Calculated properties

Q: What does r2SCAN+rVV10 give for an Ag(111) coating on ZnO(10−10) (remark: this method failed a lab check: a work of adhesion's change between two substrates)?
A: The W_sep is 1.26 J/m², the effective work of adhesion min(W_sep, 2γ_metal) is 1.26 J/m² and the θ_c is 88.9 deg.

Task: estimate the r2SCAN+rVV10 result for P63/mmc ScAl3C3(10-14) on P42/mnm SnO2(110).
Answer: W_sep 3.11 J/m², shortest interfacial contact distance 1.78 Å and interfacial dipole shift -0.629 eV

Q: What does r2SCAN+rVV10 with HSE06 band edges give for Cmcm InBr(010) on Fd-3m Ge(100)?
A: The valence band offset E_v(InBr) − E_v(Ge) is -0.531 eV and the conduction band offset E_c(InBr) − E_c(Ge) is 0.104 eV.

Q: What does r2SCAN+rVV10 give for Fm-3m TiN(100) on P63/mmc Lu(0001), coincidence cell 2?
A: The W_sep is 2.76 J/m², the shortest interfacial contact distance is 2.28 Å and the contact potential difference is -0.704 eV.

Q: What does r2SCAN+rVV10 with HSE06 band edges give for Fm-3m Al(111) on P-3m1 La2O2S(01-11) (remark: this method failed a lab check: a barrier's change between two metals on one substrate)?
A: The Schottky barrier Φ_n is 0.898 eV and the Schottky barrier Φ_p is 3.19 eV.

Task: estimate the r2SCAN+rVV10 with HSE06 band edges result for the Fm-3m BaS(100)/F-43m InAs(110) heterojunction, coincidence cell 2.
Answer: valence band offset E_v(BaS) − E_v(InAs) -1.55 eV and conduction band offset E_c(BaS) − E_c(InAs) 1.23 eV

Q: What does r2SCAN+rVV10 give for La2O2Se [P-3m1]?
A: The mean atomic volume is 21 Å3/atom.
In the lab, La2O2Se (P-3m1) shows a volume of 20.44 Å³/atom (diffraction).

Q: What does r2SCAN+rVV10 give for P4/nmm TaMoN(001) on Im-3m Fe(100)?
A: The W_sep is 2.51 J/m², the shortest interfacial contact distance is 1.95 Å and the contact potential difference is -0.838 eV.

Q: What does r2SCAN+rVV10 with HSE06 band edges give for the F-43m InP(110)/P-43n Ag3PO4(110) heterojunction?
A: The valence band offset E_v(InP) − E_v(Ag3PO4) is 1.11 eV and the conduction band offset E_c(InP) − E_c(Ag3PO4) is 0.721 eV.

Task: estimate the r2SCAN+rVV10 result for P-3m1 ZrSe2(0001) on Fd-3m Si(111), coincidence cell 2.
Answer: shortest interfacial contact distance 2.40 Å

Task: estimate the r2SCAN result for the BaMg5Zn2 (100) surface [Immm].
Answer: surface energy γ 0.7 J/m²

Q: What does r2SCAN+rVV10 give for Aea2 Si2CN4(100) on P213 RuSi(100)?
A: The W_sep is 1.61 J/m², the shortest interfacial contact distance is 1.83 Å and the interfacial dipole shift is 0.450 eV.

Q: What does r2SCAN+rVV10 with HSE06 band edges give for the Fm-3m SrS(100)/Fm-3m PbSe(100) heterojunction, coincidence cell 2?
A: The valence band offset E_v(SrS) − E_v(PbSe) is -1.36 eV and the conduction band offset E_c(SrS) − E_c(PbSe) is 1.75 eV.

Task: estimate the r2SCAN+rVV10 result for bilayer Sb2S2O.
Answer: work of separation W_sep 0.359 J/m², k_s 20.4 GPa/nm and vertical separation Δz from the lower layer's top atom to the upper layer's bottom atom 2.03 Å

Q: What does r2SCAN+rVV10 give for I-42m V3S(110) on F-43m CdTe(110) (remark: this method failed a lab check: work of separation)?
A: The W_sep is 1.18 J/m².

Task: estimate the r2SCAN+rVV10 result for P-3m1 La2O3(0001) on Fm-3m Li2Te(111).
Answer: W_sep 0.730 J/m², shortest interfacial contact distance 1.87 Å and interfacial dipole shift -0.168 eV